{"compound": "MgPbPAs", "space_group": "I212121, orthorhombic", "method": "r2SCAN meta-GGA", "theoretical band gap E_g [eV]": 0.47}
{"compound": "WO3", "space_group": "P21/c, monoclinic", "method": "HISS", "theoretical band gap E_g [eV]": 3.66, "experiment": "WO3 (phase not stated): band gap = 2.8 eV (orthorhombic)"}
{"compound": "BeSiSb2", "space_group": "I-42d, tetragonal", "method": "evGW0@r2SCAN", "theoretical band gap E_g [eV]": 1.02}
{"compound": "Zn2HgAsI3", "space_group": "Pm, monoclinic", "system": "+2.4% equibiaxial strain in (010)", "method": "sX-LDA", "theoretical band gap E_g [eV]": 1.30}
{"compound": "BaPt2Cu4", "space_group": "I4/mmm, tetragonal", "method": "DFT-LDA", "theoretical band gap E_g [eV]": 0.00}
{"compound": "Zr2TiS3H3I3", "space_group": "Cm", "method": "DD-r2SCANH", "theoretical band gap E_g [eV]": 1.99}
{"compound": "calcite CaCO3", "space_group": "R-3c, rhombohedral", "system": "at 16 gigapascals", "method": "HSE06 hybrid DFT", "theoretical band gap E_g [eV]": 7.29}
{"compound": "CuLuSe2", "space_group": "P3m1", "method": "HSE06 hybrid DFT", "theoretical band gap E_g [eV]": 1.61}
{"compound": "Ca3Ag2", "space_group": "Immm, orthorhombic", "method": "HISS", "theoretical band gap E_g [eV]": 0.00}
{"compound": "YNbGe", "space_group": "P4/nmm, tetragonal", "method": "vdW-DF3-opt2", "theoretical band gap E_g [eV]": 0.00}
{"compound": "AgMg2AlS4", "space_group": "I-42m", "method": "HSE06 hybrid DFT", "theoretical band gap E_g [eV]": 3.55}
{"compound": "HfNi2P2", "space_group": "P-3m1", "system": "on the lattice of TaNi2P2", "method": "HSE06 hybrid DFT", "theoretical band gap E_g [eV]": 0.00}
{"compound": "Ba2MnO3", "space_group": "Immm, orthorhombic", "system": "constrained to the Sr2MnO3 lattice", "method": "HSEsol", "theoretical band gap E_g [eV]": 0.00}
{"compound": "CaInSn4", "space_group": "C2/m", "method": "HISS", "remark": "doubtful: it relaxed to a cell whose proportions differ from the given one's by over 8%", "theoretical band gap E_g [eV]": 0.00}
{"compound": "BaMg2P2", "space_group": "Fddd, orthorhombic", "method": "DFT (PBEsol)", "theoretical band gap E_g [eV]": 0.85}
{"compound": "SrPtAl3", "space_group": "I4mm, tetragonal", "method": "BLYP", "theoretical band gap E_g [eV]": 0.00}
{"compound": "SnIn2S2Te2", "space_group": "R3m", "method": "HSE06 hybrid DFT", "theoretical band gap E_g [eV]": 0.00}
{"compound": "SnPtS2Te2", "space_group": "P2/m, monoclinic", "system": "-2.4% uniaxial deformation along [100]", "method": "HSE06+D3(BJ)", "theoretical band gap E_g [eV]": 0.00}
{"compound": "MgZnSSe", "space_group": "R3m, rhombohedral", "system": "-1.5% equibiaxial strain in (10-10)", "method": "DFT-LDA", "theoretical band gap E_g [eV]": 1.46}
{"compound": "Cs5AgCl4", "space_group": "I4/mmm", "method": "LMBJ", "theoretical band gap E_g [eV]": 1.65}
{"compound": "V5Pd", "space_group": "Cmmm", "method": "WC", "theoretical band gap E_g [eV]": 0.00}
{"compound": "3R-MoSSe", "space_group": "R3m", "system": "at 2 GPa", "method": "rev-vdW-DF2", "theoretical band gap E_g [eV]": 0.66, "experiment": "MoSSe (P3m1): band gap = 1.96 eV (film, 1 layer, 13 K, scanning tunnelling spectroscopy)"}
{"compound": "InAl2P2Bi", "space_group": "Cm, monoclinic", "method": "HSE06 hybrid DFT", "theoretical band gap E_g [eV]": 1.13}
{"compound": "HfZr2", "space_group": "P6/mmm, hexagonal", "method": "HSE03", "theoretical band gap E_g [eV]": 0.00, "experiment": "HfZr2 (phase not stated): band gap = 0 eV (a metal, no gap)"}
{"compound": "wurtzite GaN", "space_group": "P63mc", "system": "+3% shear strain between [0001] and [1-100]", "method": "DFT-LDA", "theoretical band gap E_g [eV]": 1.93, "experiment": "unstrained GaN (wurtzite, P63mc): band gap = 3.4 eV (optical)"}
{"compound": "TlCuAgInCl6", "space_group": "R3, rhombohedral", "method": "r2SCAN meta-GGA", "theoretical band gap E_g [eV]": 1.81}
{"compound": "NiTeSe", "space_group": "Pmn21, orthorhombic", "system": "constrained to the PdTeSe lattice", "method": "DFT (PBEsol)", "theoretical band gap E_g [eV]": 0.00}
{"compound": "InGa2N2As", "space_group": "P3m1, trigonal", "method": "r2SCAN meta-GGA", "theoretical band gap E_g [eV]": 0.00}
{"compound": "Zr2AuC", "space_group": "P63/mmc, hexagonal", "method": "DFT-LDA", "theoretical band gap E_g [eV]": 0.00}
{"compound": "Rb2SnBrCl3I2", "space_group": "Fmm2, orthorhombic", "method": "DSH", "theoretical band gap E_g [eV]": 3.84}
{"compound": "Au2Ga2Te3Se", "space_group": "C2, monoclinic", "system": "-1.2% equibiaxial strain in (001)", "method": "HSE06 hybrid DFT", "theoretical band gap E_g [eV]": 0.26}
{"compound": "AlPS4", "space_group": "I-4", "method": "r2SCAN+D4", "theoretical band gap E_g [eV]": 2.70}